crystal & symmetry & theory & cell volume per atom [Å³/atom] & experimental value \\
\hline
Cu2TiO3 & C2/m & r²SCAN+U & 14.2 & - \\
Ba2GaNbO6 & P63/mmc & r²SCAN & 13.5 & - \\
Ga4Al2O9 & P-3c1 & HSE06 & 9.2 & - \\
LaSc7In8F48 & R-3 & r²SCAN0 & 16.2 & - \\
MgRe2N4 & Cmc21 & r²SCAN & 11.1 & - \\
tetragonal SrTiO3 & I4/mcm & r²SCAN+U & 11.9 & volume = 11.84 Å³/atom (diffraction) \\
CsCuSe2 & Cmcm & r²SCAN+rVV10 & 37.9 & - \\
CuHgBe2GaTe5 & P21 & r²SCAN+rVV10 & 26.3 & - \\
CsCaAu2As2 & P-3m1 & r²SCAN & 27.4 & - \\
neodymium diselenide & P21/c & r²SCAN+rVV10 & 24.8 & - \\
Sc4ZrN5 & Immm & r²SCAN+rVV10 & 11.4 & - \\
Zr5W2Ge2C6 & P63/mmc & r²SCAN & 13.7 & - \\
Mg6GeSe8 & Fm-3m & r²SCAN+rVV10 & 21.3 & - \\
LuZn3AuO5 & R3m & r²SCAN & 13.2 & - \\
HoCoGa5 & P4/mmm & r²SCAN & 16.7 & - \\
ordered GeTe0.4S1.6 & I-4 & r²SCAN & 26.9 & - \\
Sc2MgC & R-3m & r²SCAN & 19.3 & - \\
PbZn8Sn3O16 & P2 & r²SCAN+rVV10 & 11.6 & - \\
Sc3TiN4 & Cmmm & r²SCAN & 10.8 & - \\
Hf2Ta8CuC9N2 & R-3m & r²SCAN & 11.6 & - \\
Li2WO4 & R-3 & r²SCAN & 13.5 & volume = 13.61 Å³/atom (diffraction) \\
Y4Rh3Pt9 & Pm-3n & r²SCAN & 16.9 & - \\
beta′-arsenic tritelluride & - & r²SCAN+D4 & 28.9 & As2Te3 (C2/m): volume = 28.45 Å³/atom (diffraction) \\
NiRuPt4 & P3m1 & r²SCAN & 14.4 & - \\
PdCu8Sn3 & Cmcm & r²SCAN & 14.3 & - \\
Mg8Be8PbSn15P32 & I-4 & r²SCANh & 22.2 & - \\
TlSbTeO6 & P-31c & r²SCAN & 16.7 & - \\
Co5Ga4Ge & C2/m & r²SCAN & 11.7 & - \\
BiMgAsBr2 & R3m & HSE06+D3 & 27.8 & - \\
CdCl2-type nickel(II) iodide & - & r²SCAN & 31.1 & - \\
YBi6SbS12 & P21/m & r²SCAN+rVV10 & 24.4 & - \\
Cs12Ag5BiCuTa5Te24 & F222 & r²SCAN & 42.2 & - \\